First-principles data

formula, space group, case, functional, remark, electron affinity [eV], measured
CdZn4S5, R3m, "(11-20) surface, 5.8 Å film", PBEsol, -, 3.75, -
zinc-blende BP, F-43m, "(110) surface, 8.0 Å film", PBEsol, -, 5.22, -
Sc2AlN3, Cmc21, "(100) surface plane, d_slab = 16.0 Å", LDA, -, 2.14, -
CuPt-ordered GaAlAs2, R3m, "(11-20) surface, 10.2 Å film", HSE06@PBE, -, 4.06, -
tolbachite (copper dichloride), -, "nanosheet, 3L", r2SCAN+D3(BJ), -, 6.36, -
Ge2N2O, Imm2, "(110) surface plane, d_slab = 11.8 Å", PBEsol+D3, -, 4.97, -
ordered ZnS0.5Te0.5, R3m, "(11-20) surface plane, d_slab = 4.0 Å", PBEsol, -, 3.08, -
hexagonal La2O3, P-3m1, "(11-20) surface, 5.9 Å film", PBE, -, 1.32, La2O3 (P-3m1): electron affinity = 1.9 eV
gamma-GaSe, R3m, "sheet, 4 layers", HSE06@PBE, doubtful, 3.79, GaSe (phase not stated): electron affinity = 3.35 eV
SrCl2, Pnnm, "(010) surface, 10.0 Å film", HSE06@PBE, -, 2.12, -
ordered Mg0.25Zn0.75O, Amm2, "(010) surface plane, d_slab = 7.8 Å", PBEsol, -, 5.88, -
chalcopyrite silver indium ditelluride, -, "(110) surface plane, d_slab = 9.1 Å", HSE06@PBE, -, 3.89, -
cubic zinc monosulfide, -, "(110) surface plane, d_slab = 15.4 Å", HSE06@PBE, -, 3.55, "electron affinity = 3.8 eV ((110) face, photoemission ionisation energy minus band gap)"
polar orthorhombic zirconium(IV) oxide, -, "(010) surface plane, d_slab = 10.1 Å", LDA, -, 3.94, ZrO2 (phase not stated): electron affinity = 2.07 eV
GeSiN2O, Cm, "(010) surface plane, d_slab = 6.0 Å", HSE03, -, 4.52, -
Ge2Sc2Se2Te3, Cm, "(010) surface, 8.5 Å film", PBEsol, -, 3.89, -
Sc3InAlN5, I4mm, "(110) surface plane, d_slab = 4.5 Å", PBE, -, 3.08, -
stishovite (silicon(IV) oxide), P42/mnm, "(110) surface plane, d_slab = 15.0 Å", PBE, -, 4.08, SiO2 (phase not stated): electron affinity = 0.9 eV
InGaS3, Cm, "(010) surface plane, d_slab = 7.7 Å", r2SCAN, -, 4.30, -
Janus SnSSe, P3m1, "sheet, 1 layer", HSE06@PBE, doubtful, 5.16, -
diindium trioxide, C2/c, "(001) surface plane, d_slab = 5.3 Å", PBEsol, -, 5.20, In2O3 (Ia-3): electron affinity = 4.5 eV
beta-gallium monotelluride, -, "nanosheet, 4L", PBE+D3, -, 4.24, -
ScInO3, C2/m, "(100) surface plane, d_slab = 5.8 Å", LDA, -, 4.47, -
TaNbO5, Cm, "(010) surface plane, d_slab = 9.6 Å", HSE06, -, 3.68, -